formula & symmetry & system & lab value & method & remark & result \\
\hline
HfZrN2 & P4/mmm, no. 123 & uniaxially strained by -2% along [100] & - & r2SCAN meta-GGA & without LO-TO splitting & ω_max(Γ) 535 cm⁻¹ \\
Ni3Sn4 & C2/m, no. 12 & 6 GPa & - & DFT-LDA & - & DOS within ~0.2 eV of EF 0.371 states/eV per atom \\
ZrSnS2Se2 & - & isolated sheet, -0.5% equibiaxial in-plane strain & - & DFT (PBE) & doubtful & DOS within ~0.2 eV of EF 0.129 states/eV per atom \\
V2SSe3 & P3m1, no. 156 & - & - & PBE+D3(BJ) & - & DOS within ~0.2 eV of EF 0.401 states/eV per atom; spin polarization near EF -27.81 %; maximum local spin moment 0.812 Bohr magnetons \\
InS & P6_3/mmc, no. 194 & - & - & PBE+D3(BJ) & - & energy relative to the P-6m2 phase 0.89 meV atom⁻¹ \\
Mg2AsH & P4/mmm, no. 123 & - & - & DFT (PBE) & - & volume 17 Å3/atom \\
WVS4 & - & isolated sheet, +3% equibiaxial in-plane strain & - & DFT (PBE) & - & DOS within ~0.2 eV of EF 0.470 states/eV per atom; E_strained − E_unstrained 23.38 meV atom⁻¹; mean in-plane 2D stress (positive = tensile) 4.110 N/m \\
AuCu3-type LaPd3 & - & -2% (001) biaxial strain & unstrained LaPd3 (Pm-3m): volume 18.85 Å³/atom (diffraction) & DFT (PBE) & - & volume 19 Å3/atom \\
HfZrC2 & R-3m, no. 166 & -2% (0001) biaxial strain & - & DFT (PBEsol) & - & DOS within ~0.2 eV of EF 0.151 states/eV per atom; mean Fermi velocity ⟨vF⟩ 5.796 10⁵ m/s; E_strained − E_unstrained 16.82 meV atom⁻¹; average in-plane stress (tensile positive) -11.12 GPa \\
K2AuSbCl6 & Fm-3m & on the lattice of K2AgSbCl6 & - & optB88-vdW & - & computed Eg (direct) 1.454 eV \\
Re2SSe2Te & P3m1 & - & - & DFT (PBEsol) & - & net magnetic moment μ 0.1 Bohr magnetons per atom \\
TiNbMo2 & Fm-3m, no. 225 & - & - & optB88-vdW & - & DOS within ~0.2 eV of EF 1.129 states/eV per atom; mean Fermi velocity ⟨vF⟩ 4.950 10⁵ m/s \\